TaCo2 (space group #227) by AM05 (remark: doubtful: the smearing may have much effect on the result) -> magnetic moment per atom 0.00 μB/atom
Tm2PdPtSb2 (space group P-4m2), 1 + 1 superlattice by hybrid DFT (HSE06) -> magnetic moment per atom 0.67 μB/atom
Ti4Fe3Ir (space group #123) by DFT-PBEsol -> magnetic moment per atom 0.08 μB/atom
NbVFe (space group #123), 1/1 superlattice by LDA (VWN) -> magnetic moment per atom 0.16 μB/atom
Mg2RuIrZn2 (space group #38), 1/1 superlattice by MGGAC -> magnetic moment per atom 0.13 μB/atom
Ti2W4MnCo (space group P-4m2), 1 + 1 superlattice by DFT-PBEsol -> magnetic moment per atom 0.09 μB/atom
Ru2CoNi2Al3 (space group #160) by vdW-DF-cx -> magnetic moment per atom 0.30 μB/atom
Co2GaGe (space group #225) by optPBE-vdW -> magnetic moment per atom 0.30 μB/atom
L21 FeCo2Ge by DFT-PBEsol -> magnetic moment per atom 1.35 μB/atom [experiment: saturation moment per atom = 1.385 μB (full-Heusler)]
U2SbAsSe2 (space group #11), 2/2 superlattice by DFT (LDA) -> magnetic moment per atom 0.79 μB/atom
TbYCuInC (space group #47), 3/3 superlattice by DFT-PBEsol -> magnetic moment per atom 1.22 μB/atom
EuLiTeF (space group #129) by PBEsol0 -> magnetic moment per atom 1.75 μB/atom
GdIr3C (space group #221) by DFT (r2SCAN) -> magnetic moment per atom 1.40 μB/atom
TiCrAu10 (space group Pmmm), 1 + 1 superlattice by BLYP -> magnetic moment per atom 0.40 μB/atom
Ti4CrMoCo2 (space group P4/mmm), 1 + 1 superlattice by HSEsol -> magnetic moment per atom 0.45 μB/atom
MnFeAl4 (space group #123) by hybrid DFT (HSE06) -> magnetic moment per atom 0.17 μB/atom
Mo2Pd3Au3 (space group #59), 2/2 superlattice by DFT-PBEsol -> magnetic moment per atom 0.11 μB/atom
MnCu (space group #47), 1/1 superlattice by OFR2 (remark: doubtful) -> magnetic moment per atom 0.29 μB/atom
LuVCo4 (space group #216) by PBEsol+SOC (remark: doubtful) -> magnetic moment per atom 0.26 μB/atom
HfFeZn2Ag2 (space group #44), 1/1 superlattice by AM05 -> magnetic moment per atom 0.29 μB/atom
Y2Co3RuGe4 (space group #115) by MGGAC -> magnetic moment per atom 0.09 μB/atom
Na2TiCrSe4 (space group #10) by PBEsol+SOC -> magnetic moment per atom 0.50 μB/atom
Cr4AlGa (space group #123), 1/1 superlattice by DFT (r2SCAN) (remark: doubtful) -> magnetic moment per atom 0.01 μB/atom
Nd2InAl (space group #123) by PBEsol+U -> magnetic moment per atom 2.15 μB/atom
TiWCoCu (space group Pm) by DFT (r2SCAN) (remark: doubtful) -> magnetic moment per atom 0.18 μB/atom
LuScMn2Ru2Si2Ge2 (space group #3), 2/2 superlattice by optPBE-vdW -> magnetic moment per atom 0.54 μB/atom
CdNiSn2N4 (space group #17), 2/2 superlattice by DFT (r2SCAN) -> magnetic moment per atom 0.25 μB/atom
MnSeTe, 2D slab, double layer, interlayer rotation 180°, Se–Se eclipsed across the interface by DFT (LDA) -> magnetic moment per atom 0.95 μB/atom
gadolinium indate (space group #164), 2/2 superlattice by DFT-PBEsol -> magnetic moment per atom 1.40 μB/atom
Y2Co3RuSi2Ge2 (space group #6), 2/2 superlattice by DFT (r2SCAN) (remark: doubtful) -> magnetic moment per atom 0.10 μB/atom
Mn2C (space group #140) by MS-PBEl -> magnetic moment per atom 0.71 μB/atom
Nd2InTl (space group #123) by DFT (r2SCAN) -> magnetic moment per atom 1.87 μB/atom